{"compound": "KLuW₂O₈", "space_group": "C2/c", "method": "DFT-r2SCAN", "unit-cell parameter a [Å]": 10.63, "cell length b [Å]": 10.24, "lattice constant c [Å]": 7.489, "lab value": "a = 10.576, b = 10.214, c = 7.487 Å (single crystal, single-crystal X-ray diffraction, on the paper's own axes)"}
{"compound": "In2S2Se", "system": "neutral S vacancy in a sheet, 35-atom cell", "method": "BEEF-vdW", "computed largest energy gap near the Fermi level [eV]": 0.871, "computed energy separation between the highest filled and lowest empty states [eV]": 0.000}
{"compound": "TiNbO₄(100) surface", "space_group": "Pmma", "system": "7.8 Å thin film", "method": "DFT-HSE06", "magnetic moment [μB per atom]": 0.17}
{"compound": "MgMn₂F₆(0001) surface", "space_group": "R3̄", "system": "5.1 Å thin film", "method": "r2SCAN+rVV10", "IP [eV]": 6.39}